Computed values

GGA-PBE predicts that Pt10AuAlP2 (Pmmm) has a longest distance from Au to its first shell of neighbours of 2.898 Å.
PET-MAD-S 1.6 (machine-learned potential) predicts that TiZrMoSi6 (P2, #3) (remark: without LO-TO splitting) has a highest zone-center phonon of 391 cm⁻¹.
r²SCAN gives KLaHf2O6 (Fm-3m, #225) (at 6 GPa) a lattice constant a of 8.134 Å, a density of 7.788 g/cm³, a mean distance to the nearest neighbour of 2.202 Å, a shortest distance from O to its first shell of neighbours of 2.033 Å, a longest distance from O to its first shell of neighbours of 2.033 Å and a change in volume of -3.069 %.
PBEsol+D3(BJ) gives SnO (Pmn2_1, #31) (+1% [001] uniaxial strain, lateral dimensions fixed) (remark: doubtful: it relaxed to a cell whose proportions differ from the given one's by over 8%; without LO-TO splitting) a highest zone-center phonon of 457 cm⁻¹.
r2SCAN+D3(BJ) gives BiAsSeTe2 (R3m, #160) a volume of 29.5 Å³ per atom.
non-SCC DFTB (tight binding) gives SiO2 (C2/c, #15) (-1.6% strain applied along the [001] axis) a volume of 13.7 Å³ per atom. In experiments on unstrained SiO2 (C2/c), the volume is 17.22 Å³/atom (diffraction).
GGA-PBEsol predicts that stannite Cu2ZnGeS4 (I-42m) has an electron effective mass of 0.11 electron masses.
rSCAN predicts that MgCdZn3S5 (R3m, #160) has a theoretical band gap of 2.34 eV.
LDA predicts that CoNi2Cu3 (Pmmm, #47) has a density of states within about 0.2 eV of the Fermi level of 0.855 states/eV per atom, a spin polarisation near the Fermi level of -54.50 % and a largest spin moment on one atom of 1.659 μB.
LDA predicts that BiSb3Se2Te4 (R3m, #160) has a volume of 29.9 Å³ per atom.
r2SCAN+rVV10 predicts that WTiMo2Se8 (Pmm2, #25) has a theoretical band gap of 0.00 eV.
LDA gives TaH2 (Fm-3m) a density of states within about 0.2 eV of the Fermi level of 0.349 states/eV per atom and a mean Fermi velocity of 5.528 10⁵ m/s.